Simulation summary

* Sb2AsBi9 (P1): r2SCAN+rVV10 calculated bandgap 0.00 eV
* BaIn2S2Se2 (Cccm): r2SCAN meta-GGA (remark: without LO-TO splitting) highest phonon wavenumber at q = 0 (without LO–TO splitting) 337 cm-1
* Ga3B2NAs4 (R3m): optB86b-vdW DOS within ~0.2 eV of E_F 0.068 states/eV per atom
* CaAu2F8 (C2/m): r2SCAN+rVV10 (remark: without LO-TO splitting) highest phonon wavenumber at q = 0 (without LO–TO splitting) 604 cm-1
* CsPdO6Br (P312): r2SCAN+D3(BJ)-ATM low-frequency dielectric constant 8.4
* MgO (R-3m): r2SCAN meta-GGA ΔE relative to the B1 phase 66.34 meV atom⁻¹
* I-Cu2WS4 (I-42m): r2SCAN+rVV10 calculated bandgap 1.61 eV [lab value: band gap 2.1 eV (powder, diffuse reflectance)]
* CaNi2SiAs (I4mm): r2SCAN+rVV10 enthalpy of formation -0.73 eV per atom